HfNi3Zn4 (space group I4/mmm) by MACE-MPA-0 (machine-learned potential) => atomic volume 13.7 Å³/atom
Zr3Ga (space group Pm-3n) by MACE-MPA-0 (machine-learned potential) => atomic volume 20.3 Å³/atom
TlPbBr3 (space group R3c) by r2SCAN+rVV10 => conduction-band effective mass 1.06 m_0
NaZrPO5 (space group C2/c) by DFT (PBEsol) => conduction-band effective mass 1.34 m_0
YSeCl (space group Pmmn) by MACE-MPA-0+D3(BJ) (machine-learned potential) => atomic volume 28.5 Å³/atom
Pb3SrO4 (space group Cmmm) by HSE06 hybrid DFT => enthalpy of formation -1.28 eV per atom
Na4AuBr2Cl (space group P2/m) by DFT (PBEsol) => atomic volume 25.2 Å³/atom
iron distannide (FeSn2) (space group P4/mmm) by optB88-vdW => N(E) within ~0.4 eV of E_F 0.766 states/eV per atom, spin polarization near E_F -45.34 %, largest on-site spin moment 1.870 μB; vs experiment: FeSn2 (C16 (CuAl2 type), I4/mcm): ordered moment = 1.64 μB (for Fe, 5 K)
W3Te5O (space group Cm) by r2SCAN+rVV10 => mean bond length between the O site and its 3 nearest neighbours 2.051 Å
CaGa2Si2 (space group P-3m1), on the lattice of LaGa2Si2 by r2SCAN+rVV10 => N(E) within ~0.2 eV of E_F 0.274 states/eV per atom
ilmenite-type MnNiO3, -3% biaxial strain in the (0001) plane by DFT (PBEsol) (remark: without LO-TO splitting) => highest optical phonon frequency at Γ 663 cm^-1
magnesium titanate (MgTiO3) (space group C2/m) by rigid-ion Morse (force field) (remark: doubtful: it relaxed to a cell whose proportions differ from the given one's by over 8%; without LO-TO splitting) => highest optical phonon frequency at Γ 816 cm^-1; vs experiment: MgTiO3 (R-3): highest zone-centre phonon = 714 cm⁻¹ (powder, 293 K, Raman spectroscopy)
Sc2SiS (space group R-3m) by BEEF-vdW => N(E) within ~0.2 eV of E_F 0.299 states/eV per atom, avg. Fermi velocity v_F 4.405 10⁵ m/s
Ag2GeS3 (space group Cc), +1% biaxial strain in the (010) plane, other dimensions held by PET-OMAD-S (machine-learned potential) => strain energy 1.671 meV per atom, average in-plane stress (tensile positive) 1.215 GPa
iridium (Ir) (space group I4/mmm) by HISS => N(E) within ~0.2 eV of E_F 0.542 states/eV per atom, avg. Fermi velocity v_F 12.35 10⁵ m/s
indium nitride (InN) (space group F-43m), +0.8% biaxial strain in the (001) plane by vdW-DF2 => atomic volume 17.3 Å³/atom; vs experiment: unstrained InN (P63mc): volume = 15.39 Å³/atom (diffraction)
Cd2Hg2SeS2Te (space group Pm), +1% uniaxial strain along [010] by Hartree-Fock => theoretical E_g^dir 6.097 eV
Ti2WAl3 (space group Cmmm) by PET-MAD-S 1.6 (machine-learned potential) => Voigt–Reuss–Hill shear modulus 66.68 GPa, Hill-averaged Young's modulus 170.4 GPa, Hill-averaged Poisson ratio 0.278, longitudinal sound speed in the polycrystalline material 5.839 km/s, S-wave velocity of the polycrystalline material 3.238 km/s, Debye temperature Θ_D from the average sound velocity 428.9 K
Ca2AgZn (space group P4/mmm) by DFT (PBEsol) (remark: doubtful) => avg. Fermi velocity v_F 4.997 10⁵ m/s
Sn3GeO8 (space group Pmmm) by r2SCAN+rVV10 => atomic volume 11.3 Å³/atom
Ba2CuO2F (space group R-3m), +1% biaxial strain in the (0001) plane by r2SCAN meta-GGA => strain energy 0.897 meV per atom, average in-plane stress (tensile positive) 0.658 GPa
Nb6WAl (space group Cmmm) by HSE06 hybrid DFT (remark: without LO-TO splitting) => highest optical phonon frequency at Γ 338 cm^-1
Zr6InGa (space group Pm-3) by SevenNet-l3i5 (machine-learned potential) => softest optical mode frequency at q = 0 (negative if unstable) 70.50 cm^-1
Hf2RuPd (space group Fm-3m) by r2SCAN meta-GGA => ρ_calc 13.41 g/cm³, mean NN distance 2.832 Å, cell parameter a 6.540 Å, mean bond length between the Hf site and its 8 nearest neighbours 2.832 Å